{"compound": "rhombohedral indium fluoride", "space_group": "R-3c, #167", "measured": "density 4.39 g/cm³ (hexagonal, 298 K)", "method": "PBEsol", "density ρ [g/cc]": 4.750, "mean nearest-neighbor separation [Å]": 2.084, "mean distance d_avg of the 6 nearest atoms from the In site [Å]": 2.084}
{"compound": "hexagonal LaIr5", "space_group": "P6/mmm, #191", "measured": "a = 5.399, c = 4.203 Å (diffraction)", "method": "r2SCAN", "density ρ [g/cc]": 17.03, "mean nearest-neighbor separation [Å]": 2.727, "lattice parameter a [Å]": 5.358, "lattice parameter c [Å]": 4.313, "mean first-shell distance at the Ir site [Å]": 2.662}
{"compound": "hexagonal VReS2Se2", "space_group": "P-6m2, #187", "method": "rev-vdW-DF2", "density ρ [g/cc]": 6.718, "mean nearest-neighbor separation [Å]": 2.441, "lattice parameter a [Å]": 3.286, "lattice parameter c [Å]": 12.14, "mean distance d_avg of the 6 nearest atoms from the V site [Å]": 2.480}
{"compound": "cubic LuNi4Sn", "space_group": "F-43m, #216", "system": "(001)-plane biaxial strain: +0.5%", "method": "PBE", "density ρ [g/cc]": 10.17, "mean nearest-neighbor separation [Å]": 2.611, "minimum distance from Ni to its nearest neighbors [Å]": 2.471, "maximum first-shell bond length around nickel [Å]": 2.489, "strain perpendicular to the (001) plane [%]": -0.597}
{"compound": "rhombohedral Ag3PO3", "space_group": "R3c, #161", "method": "PBEsol", "density ρ [g/cc]": 7.232, "mean nearest-neighbor separation [Å]": 1.910, "lattice parameter a [Å]": 7.958, "lattice parameter c [Å]": 10.11, "mean distance d_avg of the 3 nearest atoms from the P site [Å]": 1.581}
{"compound": "monoclinic Hf2VC3", "space_group": "C2/m, #12", "method": "r2SCAN", "density ρ [g/cc]": 10.93, "mean nearest-neighbor separation [Å]": 2.222}
{"compound": "rhombohedral WSSe", "space_group": "R3m, #160", "method": "PBE+D3(BJ)", "density ρ [g/cc]": 8.840, "mean nearest-neighbor separation [Å]": 2.451, "lattice parameter a [Å]": 3.218, "lattice parameter c [Å]": 18.53, "mean distance d_avg of the 6 nearest atoms from the W site [Å]": 2.471}
{"compound": "AgLu2Ge2", "space_group": "P4/mbm", "method": "PBE", "density ρ [g/cc]": 9.652, "mean nearest-neighbor separation [Å]": 2.723, "lattice parameter a [Å]": 7.043, "lattice parameter c [Å]": 4.184, "mean distance d_avg of the 15 nearest atoms from the Lu site [Å]": 3.287}
{"compound": "trigonal MgCd2Hg3S6", "space_group": "P3m1, #156", "method": "r2SCAN", "density ρ [g/cc]": 5.705, "mean nearest-neighbor separation [Å]": 2.530, "lattice parameter a [Å]": 4.157, "lattice parameter c [Å]": 20.29, "mean distance d_avg of the 4 nearest atoms from the S site [Å]": 2.543}
{"compound": "orthorhombic Hf2ZrNbO8", "space_group": "Amm2, #38", "method": "PBEsol", "density ρ [g/cc]": 8.608, "mean nearest-neighbor separation [Å]": 2.051, "lattice parameter a [Å]": 3.556, "b lattice parameter [Å]": 7.112, "lattice parameter c [Å]": 10.21, "mean distance d_avg of the 4 nearest atoms from the Nb site [Å]": 2.031}
{"compound": "tetragonal HZO", "space_group": "I-4m2, #119", "method": "PBE", "density ρ [g/cc]": 6.407, "mean nearest-neighbor separation [Å]": 2.077, "lattice parameter a [Å]": 4.020, "lattice parameter c [Å]": 10.71, "mean distance d_avg of the 6 nearest atoms from the Zr site [Å]": 2.112}
{"compound": "3C-SiC", "space_group": "F-43m", "system": "-1% biaxial strain in the (001) plane", "measured": "unstrained SiC (3C, F-43m): density 3.21 g/cm³", "method": "PBEsol", "density ρ [g/cc]": 3.258, "mean nearest-neighbor separation [Å]": 1.879, "minimum distance from Si to its nearest neighbors [Å]": 1.879, "maximum first-shell bond length around silicon [Å]": 1.879, "strain perpendicular to the (001) plane [%]": 0.695}